formula; space group; case; method; computed minimum direct energy gap [eV]; measured
orthorhombic Sb2Se3; Pnma; sheet, 1 layer; HSE06@PBE; 1.295; bulk Sb2Se3 (Pnma): smallest direct gap 1.22 eV
tetragonal GaNO₄ (100); I4̄; 9.1-Å-thick slab; DFT-PBEsol; 3.206; -
cubic C (111); Fd3̄m; 16.4-Å-thick slab passivated with hydrogen; rev-vdW-DF2; 2.407; bulk C (diamond, Fd-3m): smallest direct gap 7.02 eV (single crystal, 295 K, type IIb, optical)
tetragonal LaCuOSe (100); P4/nmm; 8.0-Å-thick slab; HSE03; 2.273; bulk LaCuOSe (P4/nmm): band gap 2.8 eV (direct)
monoclinic Sn₃GeSe₈; P2/m; -; r2SCAN+D3(BJ); 0.566; -
rhombohedral GaS; R3m; nanosheet, N = 3 layers; HSE06@PBE; 2.849; bulk GaS (P63/mmc): smallest direct gap 3.05 eV
orthorhombic HInO₂ (100); Pmn2₁; 5.0-Å-thick slab; PW91; 1.423; HInO2 (Pmn21): optical gap 3.7 eV (at an unstated temperature, by diffuse reflectance, on a powder)
R-Nb₂O₅ (100); C2/m; 6.4-Å-thick slab; HSE06@PBE; 4.920; bulk Nb2O5 (orthorhombic T-phase, Pbam): band gap 3.42 eV (powder, UV-vis spectroscopy)
orthorhombic ZrGeTe₄ (110); Cmc2₁; 11.6-Å-thick slab; DFT-PBE; 0.519; -
rhombohedral Hg₃B₂O₆; R3̄c; nanosheet, N = 2 layers; HSE06@PBE; 4.625; -
orthorhombic Si₃GeSn₂ (100); Imm2; 8.2-Å-thick slab passivated with hydrogen; DFT-PBEsol; 0.845; -
zinc-blende CdS; F-43m; -; HSE06@PBE; 1.960; band gap 2.53 eV (zincblende)